DFT results

tetragonal BaZnCd6 in P4/mmm, +2% biaxial strain parallel to (110)
functional: r²SCAN+SOC
density of states within about 0.2 eV of the Fermi energy: 0.455 states/eV per atom

rhombohedral MgPb3Se2Te2 in R3m
functional: DFT-HSE06
volume per atom: 29.7 A^3/atom

CsZn4N2As in P4/mmm
functional: PET-OMat-S (machine-learned potential)
remark: without LO-TO splitting
ω_max(Γ): 372 cm-1

CdRhF6 in R-3
functional: SevenNet-0 (machine-learned potential)
volume per atom: 14.7 A^3/atom

trigonal W2MoSiC4 in P3m1, -3% biaxial strain parallel to (0001)
functional: DFT-PBEsol
density of states within about 0.4 eV of the Fermi energy: 0.473 states/eV per atom
energy difference ΔE with respect to the unstrained lattice: 26.24 meV atom⁻¹
mean biaxial stress (tension positive): -12.62 GPa

monoclinic C10H8BrP3O2 in P2_1/m
functional: rVV10
average electron effective mass: 2.26 m0

rhombohedral AuGa4Sb in R-3m, constrained to the AuSn4Sb lattice
functional: DFT-PBEsol
density of states within about 0.2 eV of the Fermi energy: 0.519 states/eV per atom

orthorhombic TbPtC2 in Amm2
functional: DFT-PBEsol
volume per atom: 13.6 A^3/atom

tetragonal Ti3Pd5 in P4/mmm, under 20 GPa
functional: DFT-r2SCAN
density of states within about 0.2 eV of the Fermi energy: 0.578 states/eV per atom

tetragonal LaBi2O4Cl in P4/mmm, constrained to the TmBi2O4Cl lattice
functional: HISS
calculated VBM–CBM gap: 2.81 eV
experiment: unstrained LaBi2O4Cl (P21/c): band gap 2.79 eV (powder, optical absorption edge)

orthorhombic ScSeCl in Pmmn, constrained to the ScSCl lattice
functional: optPBE-vdW
bulk elastic modulus: 43 GPa

wurtzstannite Cu2ZnSnS4, under 4 GPa
functional: DFT-PBEsol
strong-absorption edge at α = 10 × 10⁴ cm⁻¹: 1.778 eV
reflectivity at 589 nm: 28.23 %
refractive index at 589 nm: 3.121
k at 589 nm: 0.643
refractive index at 193 nm: 2.340
k at 193 nm: 1.923
experiment: Cu2ZnSnS4 (I-4) at ambient pressure: refractive index 2.715 (at 400 nm, 300 K, spectroscopic ellipsometry)

C28H12F4N4O2S2 in P-1
functional: r²SCAN+D3(BJ)
remark: doubtful
harmonic mean of the directional hole effective masses: 1.635 m0

CdBr2, isolated sheet
functional: DFT (LDA)
remark: without LO-TO splitting
ω_max(Γ): 188 cm-1

tetragonal UAsTe in P4/nmm
functional: DFT-PBEsol
volume per atom: 23.9 A^3/atom
experiment: volume 25.36 Å³/atom (diffraction)

beta-cristobalite SiO2 in I-42d, shear strain of +6.75% between the [100] and [001] directions
functional: DFT-HSE06
calculated direct gap Eg,dir: 7.491 eV
energy difference ΔE with respect to the unstrained lattice: 6.927 meV atom⁻¹
σ_shear: 2.503 GPa
experiment: unstrained SiO2 (P42/mnm): optical gap 8.75 eV (single crystal, 290 K, optical absorption threshold)

cubic NiRu in Pm-3m, constrained to the NiCu lattice
functional: mBEEF
net magnetic moment μ: 0.00 μB/atom

tetragonal SiS2 in I4/mcm
functional: M05
calculated direct gap Eg,dir: 4.648 eV
median optical transition energy E_med: 9.277 eV

FeCSi in C2/m
functional: MACE-MPA-0 (machine-learned potential)
remark: not the ground state; doubtful: it relaxed to a cell whose proportions differ from the given one's by over 8%
G_Hill: 50.96 GPa
Young's modulus (Voigt–Reuss–Hill average): 133.2 GPa
isotropic Poisson ratio (VRH): 0.307
vL (polycrystal): 5.660 km/s
transverse sound velocity vt of the polycrystalline aggregate: 2.988 km/s
Debye characteristic temperature from elastic data: 472.9 K

tetragonal CrFePt6 in P4/mmm, ε_biax = +1.6% in the (110) plane, all other strains zero
functional: v2-sregTM
density of states within about 0.2 eV of the Fermi energy: 1.104 states/eV per atom
spin polarization near EF: 29.20 %
largest single-site spin moment (m_max): 3.382 Bohr magnetons

monoclinic InGa2AlSb4 in C2
functional: DFT-HSE06
calculated VBM–CBM gap: 0.98 eV

MnWC2 in P63/mmc, on the lattice of MnWN2
functional: WC
net magnetic moment μ: 0.13 μB/atom

tetragonal Ag2InSbSe4 in I-4m2, -1% biaxial strain parallel to (001)
functional: DFT-r2SCAN
density of states within about 0.2 eV of the Fermi energy: 0.223 states/eV per atom
energy difference ΔE with respect to the unstrained lattice: 2.152 meV atom⁻¹
mean biaxial stress (tension positive): -1.499 GPa

trigonal Y2Ni4In3 in P-3m1
functional: DFT-PBEsol
density of states within about 0.2 eV of the Fermi energy: 0.641 states/eV per atom

Ag8Ga in I4/mmm
functional: DFT (LDA)
density of states within about 0.2 eV of the Fermi energy: 0.299 states/eV per atom

tetragonal Mg2AuInS4 in I-42m, +3% biaxial strain parallel to (001)
functional: DFT-r2SCAN
average electron effective mass: 0.20 m0

orthorhombic KBa2BiO5 in Immm, -1% biaxial strain parallel to (010)
functional: LAK
calculated direct gap Eg,dir: 2.020 eV

trigonal FeGe2C6P6 in P-31m
functional: rVV10
volume per atom: 20.1 A^3/atom

tetragonal La2Pd4GaAl3 in P-4m2, -1.2% [001] uniaxial strain
functional: DFT-PBEsol
density of states within about 0.2 eV of the Fermi energy: 0.657 states/eV per atom
energy difference ΔE with respect to the unstrained lattice: 0.245 meV atom⁻¹
uniaxial stress σ (positive in tension): -0.521 GPa

Hf3Co in Cmcm
functional: r²SCAN+rVV10
remark: doubtful: it includes the strain energy of another functional's geometry
formation energy: -0.16 eV atom⁻¹

hexagonal YRu3AlSb in P-6m2
functional: DFT-PBEsol
volume per atom: 17.8 A^3/atom

triclinic C28F14S2 in P-1
functional: DFT-r2SCAN
remark: doubtful
average electron effective mass: 6.93 m0